Ti4Cd2N3 in P-3m1 / DFT-r2SCAN / volume per atom: 12.7 Å^3/atom
ScCuSrF6 in P4mm / DFT-r2SCAN / volume per atom: 14.9 Å^3/atom
silver gallium oxide in I-42d / r²SCAN+rVV10 / volume per atom: 13.3 Å^3/atom [measured: AgGaO2 (Pna21): volume 13.59 Å³/atom (293 K, diffraction)]
Cu3NbO4 in P-1 / DFT-r2SCAN / volume per atom: 13.2 Å^3/atom
VLaS4 in P2_1/m / r²SCAN+rVV10 / volume per atom: 20.3 Å^3/atom
Mo4TaC in P4/mmm / DFT-r2SCAN / volume per atom: 14.5 Å^3/atom
Cr4Si3 in Pbcm / DFT-r2SCAN / volume per atom: 12.5 Å^3/atom
Fe3Si4B in I4/mcm / DFT-r2SCAN / volume per atom: 11.4 Å^3/atom
VMgN2 in P2/c / DFT-r2SCAN / volume per atom: 9.4 Å^3/atom
Sn4Fe3V3 in P3m1 / DFT-r2SCAN / volume per atom: 17.8 Å^3/atom
NbLaO in Pmmn / DFT-r2SCAN / volume per atom: 17.6 Å^3/atom
Ga2Au2SiO4 in P1 / DFT-r2SCAN / volume per atom: 14.3 Å^3/atom